DFT results

Ni$_{2}$PtCo (No. 47) by EAM (force field) (remark: without LO-TO splitting) -> highest zone-center phonon 294 cm-1
ZrS2 (P-3m1) by PET-OMat-S (machine-learned potential) (remark: doubtful: it includes the strain energy of another functional's geometry) -> energy relative to the P21/c structure -55.53 meV/atom
Mg3As2 (Pn-3m), +2.4% biaxial strain in the (001) plane, other dimensions held by PET-OMat-S+D3(BJ) (machine-learned potential) -> energy relative to the unstrained cell 10.08 meV/atom, mean in-plane stress, positive in tension 2.763 GPa
WTiLi$_{2}$O$_{6}$ (No. 146) by r2SCAN -> calculated band gap 3.10 eV
Ga$_{2}$EuS$_{2}$Se$_{2}$ (No. 6), (001) plane strained biaxially by +3% by PET-OMat-S (machine-learned potential) -> energy relative to the unstrained cell 7.803 meV/atom, mean in-plane stress, positive in tension 1.549 GPa
MgCl$_{2}$ (No. 136), (001) plane strained biaxially by +1% by PBE+D3 -> volume 22.8 Å³/atom [lab value: unstrained MgCl2 (P-3m1): volume = 22.68 Å³/atom (diffraction)]
Al$_{6}$MoTi (No. 123) by PBEsol (remark: doubtful: it includes the strain energy of another functional's geometry) -> formation energy -0.36 eV/atom
ordered Hg$_{0.5}$Zn$_{0.5}$S (No. 156), uniaxial [11$\bar{2}$0] strain of -1.5% by LDA (VWN) -> calculated band gap 0.23 eV
SnPbSSe (Pm), -2.25% uniaxial strain along [010] by LDA -> energy relative to the unstrained cell 2.200 meV/atom, uniaxial stress, positive in tension -1.226 GPa
TiK2TeO6 (Amm2) by SevenNet-0 (machine-learned potential) (remark: without LO-TO splitting) -> highest zone-center phonon 683 cm-1
spinel In$_{2}$MgS$_{4}$ by LDA -> calculated band gap 1.65 eV
rocksalt ScN (No. 225) by WC -> volume 11.2 Å³/atom [lab value: volume = 10.94 Å³/atom (diffraction)]